DFT results

ordered Mg0.5Hg0.5S [R3m, rhombohedral] by PBE (remark: without LO-TO splitting) -> top zone-centre optical mode 316 1/cm
Ge4SnSiN8 [Pm, monoclinic] by vdW-DF-cx (remark: doubtful: it includes the strain energy of another functional's geometry) -> E_mix (ref. Ge2SiN4 and Ge2SnN4, both Pm) 36.48 meV/atom
rhombohedral GeSe [R3m], neutral Ge vacancy, 32-atom cell by PBEsol -> computed energy separation between the highest filled and lowest empty states 0.000 eV
ZrTi3Si4 [Pmmm] by PET-OMat-S (machine-learned potential) -> mean atomic volume 15.5 Å3/atom
tetragonal GeO2, germanium-site antimony (Sb(Ge)), 1 in 8 by PBEsol -> ΔE_sub 2.32 eV
S [P3_221, trigonal], antimony substitutional (Sb(S)), 1 in 27 by PBE -> net spin magnetization integrated over the cell 0.999 μ_B, largest local magnetic moment (spin contribution) 0.311 μ_B
ordered Sb0.5As1.5In [P-6m2, hexagonal], neutral indium-on-antimony antisite (In(Sb)), 24-atom cell, from the pure elements by RPBE (remark: doubtful: it includes the strain energy of another functional's geometry) -> formation energy -0.48 eV
GeSe2, 2D sheet by PBEsol -> computed maximum bandgap in the neighbourhood of the Fermi energy 0.506 eV, computed energy separation between the highest filled and lowest empty states 0.506 eV
ZrSiO4 [I41/amd], (110) surface, 7.0 Å film by HSE06@PBE -> E_vac − E_CBM 2.74 eV
RbTl2Bi [I4/mmm, tetragonal], neutral rubidium vacancy (V(Rb)), under -0.8% of biaxial strain in the (001) plane, 32-atom cell, from the pure elements by PBE -> formation energy 0.56 eV
Nb3Co8 [C2/m, monoclinic] by PBE -> density of states within about 0.4 eV of the Fermi energy 1.168 states/eV per atom, spin polarization near the Fermi level -39.82 %, largest local magnetic moment (spin contribution) 0.981 μ_B
In2Te2S [Cm], (010) surface, 8.5 Å film by PBEsol (remark: doubtful: it includes the strain energy of another functional's geometry) -> surface energy 0.23 J/m2
CdSnPAs [R3m, rhombohedral], neutral phosphorus vacancy (V(P)), 28-atom cell by LDA -> density of states within about 0.4 eV of the Fermi energy 0.303 states/eV per atom
GeSb2Se2Te2 [R3m, rhombohedral], neutral germanium-on-selenium antisite (Ge(Se)) (next to 3 Sb), 28-atom cell by SCAN -> computed energy separation between the highest filled and lowest empty states 0.000 eV
CsLaSi4 [C222_1, orthorhombic] by PBEsol -> E_form -0.17 eV per atom
ordered W0.5Mo0.5N [Pmm2, orthorhombic], neutral hydrogen interstitial (H(i)), 32-atom cell by r2SCAN -> density of states within about 0.4 eV of the Fermi energy 0.470 states/eV per atom
In2GeSiO7 [Cm, monoclinic] by PBEsol -> average electron effective mass 0.30 m_0
alpha-MoB by PET-MAD-S 1.6 (machine-learned potential) -> mean atomic volume 10.3 Å3/atom; vs measured: volume = 10.23 Å³/atom (diffraction)
TiTaSi4 [F222] by r2SCAN -> density of states within about 0.4 eV of the Fermi energy 0.259 states/eV per atom
Na4SbVAs4 [I222, orthorhombic] by PBE -> B_0 26 GPa
PbSrNb2O6 [I-42m, tetragonal], (100) slab, 5.7 Å film by PBE -> work function 2.92 eV
Si3C5 [P-43m, cubic] by LDA -> B_0 256 GPa
3R-WS2 [R3m, rhombohedral], 2D sheet, 3 layers by PBE0 -> computed energy gap 2.34 eV; vs measured: WS2 (R3m): band gap = 2.56 eV (film, 1 layer, UPS and inverse photoemission)
cubic LuH2, (110) slab, 3.5 Å film by MACE-MPA-0 (machine-learned potential) -> surface energy 1.03 J/m2
Sn4As3 [R-3m, rhombohedral], (10-11) slab, 10.6 Å film by PBE -> work function 4.44 eV
InGaAsSb [P3m1, trigonal], (11-20) slab, 4.3 Å film by PBEsol -> E_vac − E_CBM 3.83 eV
SiO2 [P1], N substituting for O (site 1 of 8), 1 in 16 by PBE -> net spin magnetization integrated over the cell 1 μ_B, largest local magnetic moment (spin contribution) 0.544 μ_B
CdO [Fm-3m], (001) surface, 4.7 Å film by PET-OMAD-S (machine-learned potential) -> surface energy 0.64 J/m2; vs measured: CdO (Fm-3m): mean surface energy = 0.5 J/m² (rough surface enthalpy from heat of dissolution of powder, heat of solution calorimetry)
NiTiCl6 [R3], sheet, 1 layer by rev-vdW-DF2 -> E_vac − E_CBM 5.81 eV
Sn3Ge3SeS2Te3 [Cm, monoclinic], (010) slab, 12.4 Å film by PET-OMAD-S (machine-learned potential) -> surface energy 0.29 J/m2
WC-type TaN by r2SCAN -> mean atomic volume 10.8 Å3/atom; vs measured: volume = 10.78 Å³/atom (diffraction)
AlFe2Si [Fm-3m, cubic], (110) slab, 3.9 Å film by PBE (remark: doubtful: it includes the strain energy of another functional's geometry) -> surface energy 2.31 J/m2